Benchmark for Fe2BP3O12 (P63/m)

### Lattice constant c
| source | value | notes |
|---|---|---|
| HSEsol | 7.379 Å | calculated |
| rVV10 | 7.504 Å | calculated |
| BEEF-vdW | 7.561 Å | calculated |
| r2SCAN+D4 | 7.407 Å | calculated |
| HSE06 | 7.441 Å | calculated |
| PBEsol | 7.439 Å | calculated |
| PBE | 7.534 Å | calculated |
| PBE+U | 7.544 Å | calculated |
| PBE0 | 7.44 Å | calculated |
| optB88-vdW | 7.47 Å | calculated |
| optB86b-vdW | 7.457 Å | calculated |
| r2SCAN | 7.431 Å | calculated |
| LDA | 7.331 Å | calculated |
| r2SCAN+U | 7.44 Å | calculated |
| experiment | 7.409 Å | 293 K, diffraction |

### Volume
| source | value | notes |
|---|---|---|
| LAK | 11.59 Å³/atom | calculated |
| PBE0 | 11.7 Å³/atom | calculated |
| r2SCAN+U | 11.56 Å³/atom | calculated |
| LDA | 11.15 Å³/atom | calculated |
| r2SCAN | 11.54 Å³/atom | calculated |
| HSE06 | 11.71 Å³/atom | calculated |
| vdW-DF2 | 12.21 Å³/atom | calculated |
| RPBE | 12.52 Å³/atom | calculated |
| rVV10 | 11.75 Å³/atom | calculated |
| BEEF-vdW | 12.03 Å³/atom | calculated |
| PBEsol | 11.61 Å³/atom | calculated |
| PBE+U | 12.08 Å³/atom | calculated |
| rev-vdW-DF2 | 11.61 Å³/atom | calculated |
| PBE | 12.04 Å³/atom | calculated |
| experiment | 11.49 Å³/atom | 293 K, diffraction |
| experiment | 11.52 Å³/atom | 293 K, diffraction |

### Lattice constant a
| source | value | notes |
|---|---|---|
| RPBE | 8.255 Å | calculated |
| vdW-DF2 | 8.173 Å | calculated |
| revTPSS | 8.096 Å | calculated |
| PBE | 8.15 Å | calculated |
| r2SCAN0 | 8.013 Å | calculated |
| r2SCAN+U | 8.037 Å | calculated |
| PBEsol | 8.056 Å | calculated |
| PBE0 | 8.084 Å | calculated |
| r2SCAN | 8.035 Å | calculated |
| BLYP | 8.246 Å | calculated |
| vdW-DF3-opt2 | 8.018 Å | calculated |
| LDA | 7.953 Å | calculated |
| BEEF-vdW | 8.133 Å | calculated |
| HSE06 | 8.087 Å | calculated |
| experiment | 8.031 Å | 293 K, diffraction |
| experiment | 8.035 Å | hexagonal, single crystal |

### Density
| source | value | notes |
|---|---|---|
| r2SCAN+U | 3.25 g/cm³ | calculated |
| experiment | 3.263 g/cm³ | hexagonal, single crystal, calculated from X-ray cell |
| experiment | 3.27 g/cm³ | hexagonal, calculated from X-ray cell |